Computed values

Ag3PdSc3O8 (space group C2/m) / r2SCAN / shortest Pd–O distance: 2.03 Å / shortest Ag–O distance: 2.07 Å / shortest Sc–O distance: 2.07 Å
Ba-Mg-In compound BaMg₃In₃ (space group Pmmn) / r2SCAN / elastic shear modulus: 25.3 GPa / tensile modulus: 62.5 GPa / ν: 0.23 / crystallographic density D_x: 4.81 g/cm³ / bulk modulus under hydrostatic loading: 38.5 GPa / Ranganathan–Ostoja-Starzewski anisotropy index: 0.46
K₂CeSnSe₄ (potassium cerium tin selenide) (space group P2/m) / r2SCAN+rVV10 / total magnetic moment per atom: 0.00 μB/atom
Ca-Ni-In compound Ca₃Ni₈In₄ (space group P6₃mc) / r2SCAN / volume: 17.1 A^3/atom [measured: volume = 17.55 Å³/atom (diffraction)]
Ba5V5O14 (space group C2/m) / r2SCAN+U / rate of change of the band gap with pressure: -29.0 meV/GPa / calculated volumetric deformation potential of the energy gap: 2.83 eV / d ln M/d ln V: -0.06 / bulk modulus under hydrostatic loading: 97.5 GPa
C₁₉H₁₃BrOS (space group P-1) / r2SCAN+SOC / hole-band spin splitting: 0.00 meV / α (VB spin splitting): 0.00 eV Å / SOC-induced conduction-band spin splitting: 0.00 meV / spin-splitting parameter α of the conduction band: 0.00 eV Å
C₂H₆N₄S₂ (2,5-dithiobiurea) (space group C2/c) / r2SCAN+rVV10 shifted to the HSE06 gap / refractive index n along [010] at λ = 589 nm: 1.78 / real part of the refractive index at 589 nm with the electric field 35° off the a axis: 1.81 / n(589 nm) at 54° from c: 2.11
TaCuGe (tantalum copper germanide) (space group Pnma) / r2SCAN / partial DOS of Ta 5d states at E_F per eV and Ta atom: 0.16 / partial DOS of Cu 3d states at E_F per eV and Cu atom: 0.023 / partial DOS of Ge 4s states at E_F per eV and Ge atom: 0.002 / partial DOS of Ge 4p states at E_F per eV and Ge atom: 0.030
MgHgUI₆ (magnesium mercury uranium iodide) (space group P312) / r2SCAN+rVV10 / total magnetic moment per atom: 0.22 μB/atom
AsP (space group C2/m) / r2SCAN+rVV10 / elastic stiffness constant C11: 52.3 GPa / elastic stiffness constant C12: 14.5 GPa / elastic stiffness constant C13: 38.0 GPa / elastic stiffness constant C22: 154 GPa / elastic stiffness constant C23: 67.8 GPa / elastic stiffness constant C33: 121 GPa
LaAgTe2 (space group Amm2) / r2SCAN+rVV10 / formation energy per atom: -1.12 eV per atom
K₃LaNd₂O₆ (potassium lanthanum neodymium oxide) (space group C2/m) / r2SCAN shifted to the HSE06 gap (remark: 4f levels left out) / energy at which direct absorption first reaches 1 per micrometre: 5.20 eV / calculated E_onset − E_g: 0.05 eV / energy at which direct absorption first reaches 10 per micrometre: 5.51 eV / direct absorption coefficient at 589 nm: 0.00 per μm / limiting efficiency of a 0.5-micrometre-thick solar cell based on the direct absorption spectrum: 0.0 %
La-Sc-Pd compound LaSc₄Pd₅ (space group P4/mmm) / r2SCAN / elastic shear modulus: 36.7 GPa / tensile modulus: 99.0 GPa / ν: 0.35 / crystallographic density D_x: 7.43 g/cm³ / bulk modulus under hydrostatic loading: 109 GPa / Ranganathan–Ostoja-Starzewski anisotropy index: 0.22
Ir-Zn-Al compound Ir₂ZnAl (space group P4/mmm) / r2SCAN / elastic stiffness constant C11: 391 GPa / elastic stiffness constant C12: 170 GPa / elastic stiffness constant C13: 174 GPa / elastic stiffness constant C33: 369 GPa / elastic stiffness constant C44: 139 GPa / elastic stiffness constant C66: 135 GPa
AsIF3 (space group Pc) / r2SCAN+rVV10 / density of states at the Fermi level: 0.094 per eV per atom
RbK₂NpS₄ (rubidium potassium neptunium sulfide) (space group P2/m) / r2SCAN+rVV10 / energy above the ground-state hull: 90 meV/atom / cohesive energy per atom: 4.00 eV per atom / crystallographic density D_x: 3.77 g/cm³ / formation enthalpy with spin-orbit coupling: -1.520 eV per atom
LaAsS₃ (space group Pna2₁) / r2SCAN / formation energy per atom: -1.33 eV per atom
C12H14MnN4O14 (space group P-1) / r2SCAN+U+rVV10 / VBM offset between the two spin channels: 1.56 eV / opposite-spin CBM relative to the overall CBM: 0.04 eV
Ba₄ZrTi₃O₁₂ (barium zirconium titanium oxide) (space group I4mm) / HSE06 / calculated E_g^SOC: 3.54 eV
FeTaTe₃ (iron tantalum telluride) (space group P2₁/m) / HSE06 / largest principal hole effective mass: 1.7 m_e / DOS effective mass m*_DOS (holes): 1.4 m_e / hole effective density of states (Nv) at room temperature: 4.3e+19 per cm³
K₃Sm₂ErS₆ (potassium samarium erbium sulfide) (space group C2/m) / r2SCAN+rVV10 / volume: 26.0 A^3/atom
Rb₂Np₃RuO₁₂ (rubidium neptunium ruthenium oxide) (space group P-1) / r2SCAN+U / avg. Bader vol. (Rb): 31.2 Å3 / avg. Bader vol. (Np): 14.3 Å3 / avg. Bader vol. (Ru): 10.5 Å3 / avg. Bader vol. (O): 16.2 Å3
C₁₁H₁₆O₅ (space group P-1) / HSE06 / calculated E_g (direct): 5.24 eV / calculated E_g^SOC: 5.21 eV
Mn-Rh-Zn compound MnRh₂Zn (space group Fm-3m) / r2SCAN / volume: 13.5 A^3/atom
Sn₃AsSe₂ (space group C2/c), 119Sn Mössbauer spectrum / r2SCAN+rVV10 / average Mössbauer isomer shift (IS) referenced to CaSnO₃ or SnO₂: 3.23 mm/s
AgMnBrCl₆ (space group C2) / r2SCAN+U+rVV10 shifted to the HSE06 gap / real part of the refractive index at 589 nm with the electric field 39° off the a axis: 2.18 / n(589 nm) at 38° from c: 2.39 / refractive index n along [010] at λ = 589 nm: 2.53
Ba₃Sr₃As₂P₄ (space group P-62m) / r2SCAN+rVV10 / avg. Bader vol. (Ba): 28.4 Å3 / avg. Bader vol. (Sr): 22.8 Å3 / avg. Bader vol. (As): 38.6 Å3 / avg. Bader vol. (P): 37.6 Å3
RbHgScF₆ (rubidium mercury scandium fluoride) (space group P312) / r2SCAN / m_n* parallel to the (001) plane: 0.86 m_e / electron effective mass along c: 1.4 m_e
K3SiH7 (space group C2/m) / r2SCAN / effective mass of electrons: 0.71 m_e
Hf₂V₄Ge₃C₃ (space group C2/c) / r2SCAN / formation energy per atom: -0.64 eV per atom
La6MgGa2 (space group Immm) / r2SCAN / plasma frequency: 1.66 eV / rms Fermi velocity ⟨v_F²⟩^(1/2): 1.80 ×10⁵ m/s / ρ_0 × λ: 34.6 ×10⁻¹⁶ Ω m² / minimum unscreened plasma frequency: 1.54 eV / max. plasma freq.: 1.74 eV / ρλ along the most favorable axis: 32.2 ×10⁻¹⁶ Ω m²
CaFe₄(PO₄)₄ (space group P1) / r2SCAN+U / energy above the ground-state hull: 74 meV/atom / crystallographic density D_x: 2.78 g/cm³